DFT results

When CsRb2Bi (space group Fm-3m, no. 225) is calculated with PBEsol+D3(BJ), the theoretical direct band gap is 0.819 eV.
We ran LDA+SOC on CsZnAs (space group C2/m, no. 12) (at a pressure of 1 GPa) and found that its theoretical direct band gap is 0.877 eV.
When Hg2Cd2SeTe3 (space group Fmm2, no. 42) is calculated with HSE06, the theoretical direct band gap is 0.611 eV.
When MgGaScSe2Te2 (space group C2, no. 5) (at the lattice parameters of MgGaAlSe2Te2) is calculated with HISS, the theoretical direct band gap is 2.615 eV.
When Cd2Mg2SSe3 (space group Amm2, no. 38) is calculated with CAM-B3LYP, the theoretical direct band gap is 5.077 eV, the Voigt–Reuss–Hill shear modulus is 20.34 GPa, the Young's modulus (Voigt–Reuss–Hill average) is 54.16 GPa, the ν_VRH is 0.331, the longitudinal wave velocity of the polycrystalline aggregate is 4.371 km/s and the S-wave velocity of the polycrystalline material is 2.195 km/s.
We ran HSE06 on CaHg2Cd2S5 (space group Imm2, no. 44) and found that its theoretical direct band gap is 1.572 eV.
We ran HSE06 on Cs2PbBr4 (space group C2/m) (-1% biaxial strain in the (010) plane) and found that its theoretical direct band gap is 3.869 eV.
When Ge0.75Sn0.25S (Pnma) is measured, the smallest direct gap is 1.43 eV (nanostructure, diffuse reflectance). When SnGe3S4 (space group Pm) (-2.4% biaxial strain in the (001) plane) is calculated with GW (G0W0@HSE06), the theoretical direct band gap is 1.385 eV.